Computed values

tetragonal SnTiTe4 (I-4, #82), Sb_Sn, 1 in 5
functional: r²SCAN
substitution energy: 0.7 eV

tetragonal Al4NiCo2Ru (P4/mmm, #123), neutral V_Ru, 32-atom cell, from the pure elements
functional: r²SCAN
formation energy: 2.2 eV

monoclinic Tl2Se3(010) (C2/c, #15), 12.6 Å film
functional: r²SCAN
electron affinity: 3.8 eV

Rh5Cr2, thin (001)-oriented layer, about 10 Å thick ({11-23} on the underlying hexagonal axes), with Ir for the outermost Rh
functional: GGA-PBEsol
mean distance to the nearest neighbour: 2.475 Å
height between the outermost atoms: 9.195 Å
distance from a replaced site to the nearest atom of the rest of the film: 2.373 Å

Ba2IrZnO6 (Fm-3m), Cl substituting for O, 1 in 18
functional: BEEF-vdW
remark: not the ground state; doubtful
net spin moment of the cell: 2.02 μB
largest spin moment on one atom: 1.462 μB

BeAg2SnS4 (I-4)
functional: r2SCANh
computed band gap: 2.1 eV

rhombohedral Ga4In3P7 (R3m, #160), neutral P_Ga (site 1 of 4), 42-atom cell, from the pure elements
functional: GGA-PBEsol
formation energy: 2.5 eV

rhombohedral Hg3MgS3Se (R3m, #160)
functional: PET-MAD-S 1.6 (machine-learned potential)
volume: 26 Å³ per atom

rhombohedral ScCsS2(11-20) (R3m, #160), 9.6 Å film
functional: r²SCAN
computed band gap: 2.1 eV

hexagonal WC (P-6m2, #187), S_C, 1 in 18
functional: GGA-PBEsol
substitution energy: 0.6 eV

tetragonal ZnIr2Cr(110) (P4/mmm, #123), 9.6 Å film
functional: GGA-PBEsol
surface energy: 2.8 J/m²

Mg3Sc3CuGe2 (P-62m), (10-10) surface, 6.0 Å film
functional: r²SCAN
density of states within about 0.2 eV of the Fermi level: 0.494 states/eV per atom

SrTiO3 (R-3), (11-20) surface, 8.0 Å film
functional: HSE
ionization potential: 6.7 eV
lab value: SrTiO3 (cubic perovskite, Pm-3m): ionisation energy 7.5 eV ((001) face, photoelectron spectroscopy)

β-Ga2Se3 (Cc, #9), Sc_Ga (site 2 of 2), 1 in 20
functional: r²SCAN
computed widest gap near the Fermi level: 1.696 eV
computed gap between filled and empty levels: 1.696 eV
lab value: undoped Ga2Se3 (β, Cc): band gap 1.98 eV (300 K, electrical)

K2UF6 (P-62m)
functional: HISS
net magnetic moment: 0.2 μB per atom

GaSnTe (R-3m), sheet, 2 layers
functional: r2SCAN+rVV10
density of states within about 0.2 eV of the Fermi level: 0.058 states/eV per atom

rhombohedral Ga6PdPtBa2 (R-3m, #166)
functional: MACE-MPA-0 (machine-learned potential)
shear modulus (Hill average): 13.52 GPa
Young's modulus (Hill average): 37.83 GPa
elastic constant C11: 86.54 GPa
elastic constant C12: 50.90 GPa
elastic constant C13: 45.75 GPa
elastic constant C33: 106.1 GPa

orthorhombic Al6RhIr5 (Cmmm, #65)
functional: GGA-PBEsol
density of states within about 0.4 eV of the Fermi level: 0.322 states/eV per atom
shear modulus (Hill average): 114.0 GPa
Young's modulus (Hill average): 295.6 GPa
Poisson's ratio (Hill average): 0.296
longitudinal speed of sound in a polycrystal: 5.558 km/s
transverse speed of sound in a polycrystal: 2.992 km/s

Cd4HgO5 (C2/m)
functional: r2SCAN+D3(BJ)
density of states within about 0.2 eV of the Fermi level: 0.251 states/eV per atom

cubic ordered Sr0.25Ca0.75O (Pm-3m, #221), Ba_Sr, 1 in 8
functional: r²SCAN
lattice constant a: 4.919 Å
mean distance from the doped site to its 6 nearest neighbours: 2.533 Å
change in volume per atom: 1.096 %

rhombohedral PdIr2Y4(10-11) (R-3m, #166), 8.2 Å film
functional: r²SCAN
density of states within about 0.2 eV of the Fermi level: 0.788 states/eV per atom

tetragonal AmOCl(100) (P4/nmm, #129), 9.9 Å film
functional: r²SCAN
remark: doubtful
computed band gap: 0.0 eV

orthorhombic Ni3CoTi4 (Amm2, #38)
functional: r²SCAN
volume: 13 Å³ per atom

trigonal TaZr2SiC4 (P3m1, #156)
functional: r²SCAN
lattice constant a: 3.406 Å
lattice constant c: 11.39 Å
density: 6.378 g/cm³
mean distance to the nearest neighbour: 2.040 Å
shortest distance between two atoms: 1.969 Å

orthorhombic SmKF4 (Pnma, #62)
functional: HSEsol
net magnetic moment: 0.8 μB per atom

tetragonal Zn5Zr4Ca(101) (P4/mmm, #123), 9.9 Å film
functional: r²SCAN
mean distance to the nearest neighbour: 2.840 Å
distance between the film's outermost nuclei: 9.190 Å
shortest distance between two atoms: 2.741 Å

In2Ga2As3Sb (Cm), (010) surface, 10.6 Å film
functional: HSEsol
ionization potential: 5.2 eV

Bi2SbSe3 (P-3m1), Sn substituting for Bi (site 2 of 2), 1 in 12
functional: PET-OMAD-S+D3(BJ) (machine-learned potential)
substitution energy: -0.2 eV

tetragonal ordered Ta0.875Nb0.125(100) (I4/mmm, #139), 4.6 Å film
functional: r2SCAN+SOC
density of states within about 0.2 eV of the Fermi level: 1.431 states/eV per atom

rhombohedral InScSe2(11-20) (R3m, #160), 5.7 Å film
functional: r²SCAN
computed smallest direct gap: 1.252 eV

tetragonal Zn2NiSc3 (P4/mmm, #123)
functional: MACE-MPA-0 (machine-learned potential)
shear modulus (Hill average): 44.97 GPa
Young's modulus (Hill average): 113.1 GPa
elastic constant C11: 119.4 GPa
elastic constant C12: 52.89 GPa
elastic constant C13: 56.49 GPa
elastic constant C33: 129.8 GPa

TiMo8 (I4/mmm), (100) surface, 9.4 Å film
functional: HISS
remark: doubtful: it includes the strain energy of another functional's geometry
surface energy: 4.0 J/m²